Computed values

- Ba4H4ICl3 [I4mm]: GGA-PBEsol cell volume per atom 23.7 Å³ per atom
- Pt2Zn2Ga [P-3m1]: SevenNet-0 (machine-learned potential) formation enthalpy -0.54 eV per atom
- B4 magnesium selenide: ωB97X computed electronic band gap 8.03 eV; vs measured: MgSe (zinc blende, F-43m): band gap = 4.05 eV (300 K)
- Ga2AlBAs4 [I-42m], with the lattice vectors of Ga2AlBP4: DD-r2SCANH computed electronic band gap 1.55 eV
- inverse perovskite La3InO, under uniaxial strain of +2.25% in the [110] direction: GGA-PBEsol (remark: without LO-TO splitting) ω_max(Γ) 357 cm⁻¹
- SnSb2S2Te2 [R3m], under uniaxial strain of +0.8% in the [1-100] direction: r2SCAN+rVV10 (remark: doubtful: the gap is so narrow that the bands may be crossed or inverted) computed lowest direct bandgap 0.102 eV
- AgAlSiSe4 [I-4], under uniaxial strain of -2% in the [001] direction: r²SCAN (remark: without LO-TO splitting) ω_max(Γ) 412 cm⁻¹
- H2AlI5 [P1]: SG4 computed electronic band gap 3.56 eV
- Sn3WS2Se3 [P3m1]: optB88-vdW cell volume per atom 24.5 Å³ per atom
- Al (aluminum) [Fm-3m]: r²SCAN cell volume per atom 15.9 Å³ per atom; vs measured: volume = 16.60 Å³/atom (diffraction)
- Ni2AuAl [P4/mmm], on the lattice of Ni2AuGa: OFR2 computed electronic band gap 0.00 eV
- CoRh2In [Fm-3m]: HSE computed electronic band gap 0.00 eV
- GaInSSe [R3m]: PET-OMat-S (machine-learned potential) (remark: without LO-TO splitting) ω_max(Γ) 269 cm⁻¹
- Hg2Zn3SSe4 [R3m]: Stillinger-Weber (force field) bulk modulus K 64 GPa
- K2Mg2Si2O7 [P-31m], under 4.5 GPa: HSE dilatation ΔV/V -3.448 %
- CoNiCd2 [P4/mmm]: r²SCAN (remark: without LO-TO splitting) ω_max(Γ) 210 cm⁻¹
- In3Al2N5 [I-4m2]: r²SCAN cell length a 3.348 Å, c-axis lattice parameter 23.77 Å, mass per unit volume 5.839 g/cm3, avg. NN distance r_NN 2.035 Å
- Sc4MgAg [P4/mmm]: r2SCAN+SOC cell volume per atom 23.0 Å³ per atom
- Ba2BN2Cl [R-3m]: PET-OMAD-S (machine-learned potential) (remark: without LO-TO splitting) ω_max(Γ) 1705 cm⁻¹
- Y2Sc3N5 [C2/m]: GGA-PBEsol G_VRH 142.1 GPa, Hill-averaged Young's modulus 340.2 GPa, ν (Hill average) 0.197, polycrystalline longitudinal sound velocity 8.592 km s⁻¹, polycrystalline shear wave velocity 5.276 km s⁻¹, θ_D^el 747.9 K
- SrCa2As2 [P-3m1]: PET-OMat-S (machine-learned potential) G_VRH 20.62 GPa, Hill-averaged Young's modulus 51.96 GPa, elastic constant C11 67.48 GPa, elastic constant C12 28.78 GPa, elastic constant C13 24.93 GPa, elastic constant C33 42.50 GPa
- La2Sc3In2N7 [R3m]: GGA-PBEsol elastic constant C13 101.3 GPa, elastic constant C33 325.4 GPa, elastic constant C44 76.81 GPa, ν (Hill average) 0.288, polycrystalline longitudinal sound velocity 6.523 km s⁻¹, polycrystalline shear wave velocity 3.562 km s⁻¹
- MgCd2Hg2Se5 [I-4m2], under uniaxial strain of -3.6% in the [110] direction: GGA-PBEsol frequency of the lowest Γ-point optical mode (negative values denote imaginary frequencies) 18.33 cm⁻¹
- PtAg3 [Pm-3m], +3% strain along the [111] axis, no transverse cell relaxation: HSEsol electronic density of states near the Fermi level (within about 0.2 eV) 0.252 states/eV per atom, average v_F 10.78 10⁵ m/s, strain energy 9.070 meV/atom, uniaxial normal stress (compression negative) 6.022 GPa